First-principles data

B4Co6LuY in P6/mmm, no. 191 / DFT-LDA / cell volume per atom 10.2 A^3/atom
C2HfW in P-6m2, no. 187 / WC / cell volume per atom 13.0 A^3/atom
Al5TaTiZr in P4/mmm, no. 123 / PET-OMAD-S (machine-learned potential) / cell volume per atom 16.6 A^3/atom
zinc blende aluminum antimonide / SevenNet-0 (machine-learned potential) / cell volume per atom 30.2 A^3/atom; vs lab value: volume 28.86 Å³/atom (diffraction)
rock salt scandium monosulfide / DFT (PBEsol) / cell volume per atom 17.1 A^3/atom; vs lab value: volume 17.23 Å³/atom (diffraction)
MoCoCu2 in P4mm / MACE-MPA-0 (machine-learned potential) / cell volume per atom 12.7 A^3/atom
osbornite (titanium nitride), +1.2% [001] uniaxial strain / GFN1-xTB (tight binding) / cell volume per atom 9.2 A^3/atom; vs lab value: unstrained TiN (Fm-3m): volume 9.49 Å³/atom (diffraction)
AgAlS2 (silver aluminum sulfide) in P3m1, no. 156, +1.5% [0001] uniaxial strain / MACE-MPA-0 (machine-learned potential) / cell volume per atom 19.0 A^3/atom; vs lab value: unstrained AgAlS2 (P3m1): volume 18.14 Å³/atom (diffraction)
WSiC2 in P3m1 / PET-MAD-S 1.6 (machine-learned potential) / cell volume per atom 11.4 A^3/atom
half-Heusler NiSbSc, biaxial ε∥ = +2.25%, (001) plane / DFT (PBEsol) / cell volume per atom 18.9 A^3/atom
δ-titanium hydride in Fm-3m, no. 225, at p = 1.5 GPa / r2SCAN meta-GGA / cell volume per atom 7.1 A^3/atom; vs lab value: TiH2 (Fm-3m) at ambient pressure: volume 7.42 Å³/atom (diffraction)
NaNCSe in R3m / optB86b-vdW / cell volume per atom 21.3 A^3/atom